Computed values

* CsKMgSnS4 in I222: PBE0-1/3 calculated band gap 4.94 eV
* Fe-Pd-Ni compound Fe2PdNi6, film, in (001) orientation,, thickness: approx. 7 Å, indexing: ordered cell, substitution: Pt for outermost Ni: HSE (remark: doubtful: the cells may be in different spin or electronic states, so their differences needn't come from the stated change) magnetization M 1.29 Bohr magnetons per atom
* monoclinic TeS2 (tellurium disulfide) in C2: rev-vdW-DF2 (remark: doubtful: it relaxed to a cell whose proportions differ from the given one's by over 8%) calculated lowest direct bandgap 1.186 eV
* orthorhombic Ni3La4CO7 in Immm, long dopant–dopant distance: OFR2 (remark: doubtful) total spin moment per cell 2.357 μB
* Cu2CdGeSe2Te2 in C2, Pb substituting for Ge, 1 in 4: r²SCAN unit-cell parameter a 13.08 angstrom, lattice constant b 6.013 angstrom, cell parameter along the c axis 6.008 angstrom, ⟨dNN⟩ (dopant site, 4-fold coordination) 2.793 angstrom, volume change per atom 2.291 %
* orthorhombic Na2CsH2F in Immm: GGA-PBEsol electron band mass 0.59 m₀
* LiSr2RuO6 in I4/m: PBEsol+DMFT long-time d-shell moment in the paramagnet (maximum over sites) 0.457 μB, maximum equal-time d-shell moment 1.747 μB, quasi-particle mass in units of the bare band mass 1.254
* hexagonal Ti-Ir-Sn compound Ti3Ir2Sn3 in P-62m, W_Ti center, site fraction 1/9: SCAN+rVV10 (remark: doubtful: the average over energy may be far from the value at the Fermi level itself, and can even change the other way) electronic density of states near the Fermi level (within about 0.4 eV) 0.644 states/eV per atom
* tetragonal PbSe2 (lead diselenide) in I4/mcm, P_Se center, site fraction 1/16: HSE calculated energy gap between occupied and unoccupied states 0.000 eV
* cubic PdGeTe in P2_13: OFR2 electronic density of states near the Fermi level (within about 0.4 eV) 0.323 states/eV per atom
* AlNaP2Se6, As_P center in a sheet, 7.14% As doping: MS0 ionisation energy 6.49 eV
* HfTi3As2P2 in P3m1: PET-MAD-S 1.6 (machine-learned potential) (remark: without LO-TO splitting) maximum zone-center phonon frequency (no LO-TO splitting) 398 cm-1
* monoclinic Cu4TlIn3Te8 (copper thallium indium telluride) in C2: SOGGA (remark: doubtful: it includes the strain energy of another functional's geometry) enthalpy of formation -0.14 eV per atom
* rhombohedral SnSb2Te4 in R-3m, I_Te center (3-fold site), site fraction 1/16: rVV10 calculated largest energy gap near the Fermi level 0.274 eV, calculated energy gap between occupied and unoccupied states 0.000 eV
* YScSn in P4/nmm, (100) surface, 10.9 Å film: r²SCAN electronic density of states near the Fermi level (within about 0.2 eV) 1.003 states/eV per atom
* monoclinic Co-Pt-Ni compound CoPt3Ni2(100) surface in C2/m, d_slab = 12.9 Å: GGA-PBEsol electron work function 5.35 eV
* EuC2 in I4/mmm: r2SCAN+SOC magnetization M 2.24 Bohr magnetons per atom [experimental value: EuC2 (C2/c): saturation moment per atom 2.233 μB (ceramic, 2.5 K, vibrating sample magnetometry up to 14 T)]
* tetragonal Ti-Ni compound TiNi4(110) surface in I4/m, d_slab = 15.9 Å: DFT-LDA electron work function 4.79 eV
* tetragonal Fe-Pd-Pt compound Fe4PdPt4 in I4/mmm: MACE-MPA-0 (machine-learned potential) Hill shear modulus 82.27 GPa, aggregate Young's modulus Y (VRH) 216.6 GPa, elastic constant C11 321.1 GPa, elastic constant C12 113.2 GPa, elastic constant C13 161.6 GPa, elastic constant C33 255.5 GPa
* tetragonal Cr-Ir compound Cr5Ir in P4/mmm: GGA-PBEsol K0 277 GPa
* tetragonal Ca2Rh3CuSb4 (calcium rhodium copper antimonide) in P-4m2: GGA-PBEsol electronic density of states near the Fermi level (within about 0.4 eV) 0.544 states/eV per atom
* hexagonal Cu3Si (tricopper silicide) in P6_3/mmc, (0001) face, d_slab = 6.1 Å: PBEsol+D3(BJ)-ATM (remark: doubtful) electron work function 4.97 eV
* tetragonal Ba-Ag-In compound Ba4AgIn in P4/mmm: HSE (remark: doubtful: it includes the strain energy of another functional's geometry) enthalpy of formation -0.24 eV per atom
* orthorhombic PbO2 (lead dioxide) in Pnma, Si_O center (4-fold site), site fraction 1/16: HSE (remark: doubtful: the average over energy may be far from the value at the Fermi level itself, and can even change the other way) electronic density of states near the Fermi level (within about 0.4 eV) 0.015 states/eV per atom
* perovskite GaYO3 in Pnma, Sr_Y center, site fraction 1/8: GGA-PBEsol total spin moment per cell 1 μB, maximum spin magnetic moment on a single atom 0.142 μB
* monoclinic Ag2SiS3 in P2_1/c, Hg_Ag center (4-fold site), site fraction 1/8: TASK calculated largest energy gap near the Fermi level 1.966 eV, calculated energy gap between occupied and unoccupied states 0.000 eV
* monoclinic La5NS4 in C2/m: GGA-PBEsol electronic density of states near the Fermi level (within about 0.4 eV) 0.450 states/eV per atom
* Hf3Zr3TiN8 in R-3m, neutral Ti-on-Hf antisite, 30-atom cell, from the pure elements: HSE (remark: doubtful: it includes the strain energy of another functional's geometry) defect formation energy 0.55 eV
* Sr3BiO6 in R-3, Sn substituting for Bi, 1 in 4: GGA-PBEsol electronic density of states near the Fermi level (within about 0.4 eV) 1.125 states/eV per atom
* hexagonal Zr-Pt-Pd-Al compound Zr2PtPdAl2 in P-6m2, Cu_Pd center, site fraction 1/6: GGA-PBEsol (remark: doubtful) substitutional energy 1.21 eV
* orthorhombic MgGePAs in I2_12_12_1: PET-MAD-S 1.6 (machine-learned potential) Debye temperature from elastic constants 336.1 K
* layered perovskite distrontium ruthenate(001) surface, d_slab = 6.3 Å: vdW-DF-cx electronic density of states near the Fermi level (within about 0.2 eV) 0.535 states/eV per atom